[DFT-PBEsol] ordered Mg₀.₂₅Cd₀.₇₅Te₀.₇₅Se₀.₂₅ in R3m: hole eff. mass (directional harmonic avg.) = 0.219 m₀, polycrystalline shear modulus in the Voigt-Reuss-Hill approximation = 13.72 GPa, Hill-averaged Young's modulus = 37.11 GPa, C11 = 62.97 GPa, C12 = 31.76 GPa
[DFT-r2SCAN] MgLaScCd in Imm2: density of states within about 0.4 eV of the Fermi energy = 1.000 states/eV per atom, highest Gamma-point phonon wavenumber of the calculated cell = 214.2 1/cm
[rVV10] MnAl₂Pd₉ in P3̄m1: density of states within about 0.4 eV of the Fermi energy = 0.797 states/eV per atom, spin polarization around the Fermi energy = 5.74 %, highest spin moment of any atom = 3.758 Bohr magnetons
[rigid-ion Morse (force field)] ZrSn₂O₆ in P3̄1m: B_0 = 223 GPa
[DFT-PBEsol] SrCu₃S₂O₂ in Amm2: E_form = -0.74 eV per atom
[PET-OMAD-S (machine-learned potential)] ordered SnS₀.₂₅Te₀.₇₅ in R3̄m (remark: without LO-TO splitting): ω_max(Γ) = 180 1/cm
[SevenNet-l3i5 (machine-learned potential)] Ni₅ZnSe in P4/mmm: minimum optical phonon frequency ω_min at the Γ point (imaginary modes negative) = 103.6 1/cm
[MACE-MPA-0 (machine-learned potential)] In4Sb3Bi in P-43m, +4.5% biaxial strain in the (001) plane, other dimensions held: minimum optical phonon frequency ω_min at the Γ point (imaginary modes negative) = 41.45 1/cm
[PET-OMAD-S (machine-learned potential)] Rh₅Ru in P4/mmm: B_0 = 283 GPa
[DFT-HSE06] Mg4Cu3Ga in P4/mmm, on the lattice of Mg4Au3Ga: calculated energy gap = 0.00 eV
[DFT (LDA)] Ir₂In₂B in Immm, at 3 GPa: density of states within about 0.2 eV of the Fermi energy = 0.312 states/eV per atom
[DFT-r2SCAN] Zn2SeTe in R3m, +2% biaxial strain in the (0001) plane: cell volume per atom = 26.3 Å^3/atom
[r2SCAN+D3(BJ)] HP1-SiS₂ in P2₁/c, +1.6% uniaxial strain along [010]: cell volume per atom = 22.9 Å^3/atom [experiment: unstrained SiS2 (I-42d): volume 21.34 Å³/atom (diffraction)]
[DFT-r2SCAN] TiIn₃ in I4/mmm: cell volume per atom = 21.0 Å^3/atom
[PET-MAD-S 1.6 (machine-learned potential)] Ta₂NbAu in P4/mmm: polycrystalline shear modulus in the Voigt-Reuss-Hill approximation = 57.06 GPa, Hill-averaged Young's modulus = 153.5 GPa, C11 = 208.9 GPa, C12 = 159.0 GPa, C13 = 125.1 GPa, C33 = 246.4 GPa
[WC] AgInTeSe in I2₁2₁2₁: highest Gamma-point phonon wavenumber of the calculated cell = 195.4 1/cm, enthalpy of mixing ΔH_mix from the I4̄2d end members AgInTe₂ and AgInSe₂ = 9.586 meV atom⁻¹